Computed values

PdMn2Ti3 (P4/mmm), at the lattice parameters of Hf3Mn2Pd by DFT (r2SCAN) => mean nearest-neighbour (NN) spacing 2.704 Å, Ti-site bond distance averaged over the first neighbor shell 2.919 Å
Pt4Ge4Te3S (R3) by DFT (r2SCAN) => ΔH_f -0.5 eV per atom
MgPrZn (P-62m) by r2SCAN+SOC => DOS near E_F (about ±0.2 eV) 1.134 states/eV per atom, max. atomic spin moment m_s 2.131 Bohr magnetons, largest orbital moment magnitude on any atom 0.449 Bohr magnetons
Ag5Cr (Cmmm) by PET-OMat-S (machine-learned potential) => V/N 18 Å^3/atom
RhMnZr2 (P4/mmm) by DFT (r2SCAN) => calculated bandgap 0.0 eV
half-Heusler NiLuSb by DFT (PBEsol) => min. optical phonon freq. at Γ (imag. as negative) 161.8 1/cm, average κ_L at 300 K 12.21 W/(m·K), orientation-averaged phonon thermal conductivity at 300 K for isotopically pure material 12.41 W/(m·K) [measured: thermal conductivity = 5.9 W/(m K) (polycrystal, 300 K, less the electrons' part, laser flash)]
TeAsCl (P6_3mc) by MACE-MPA-0+D3(BJ) (machine-learned potential) => ΔH_f -0.4 eV per atom
LiNaClBr (Pmm2) by optB88-vdW (remark: doubtful: it includes the strain energy of another functional's geometry) => energy of mixing ΔE_mix (reference states: Li2ClBr and Na2ClBr, both in space group P-4m2) 10.12 meV per atom
Ni2NbHf3 (Fmm2) by PET-OMat-S (machine-learned potential) => V/N 17 Å^3/atom
SrPb2SnO (P4/mmm) by DFT (r2SCAN) => V/N 26 Å^3/atom
Cu2CoCa (R3m) by PBEsol+SOC => DOS near E_F (about ±0.2 eV) 1.100 states/eV per atom, max. atomic spin moment m_s 1.152 Bohr magnetons, largest orbital moment magnitude on any atom 0.147 Bohr magnetons
Cd2SnO4 (Pbam), +2.4% biaxial strain in the (100) plane by DD-r2SCANH => calculated bandgap 2.7 eV
NbZrSe2Te2 (P2/m) by r2SCAN+D3(BJ) => min. optical phonon freq. at Γ (imag. as negative) 89.99 1/cm
MgGeP2O8 (C2/m) by revTPSS (remark: doubtful: it includes the strain energy of another functional's geometry) => ΔH_f -2.2 eV per atom
CGe2Pb3Si2 (Cm) by HISS => V/N 24 Å^3/atom
LuFrSe2 (R-3m) by HISS => calculated bandgap 3.0 eV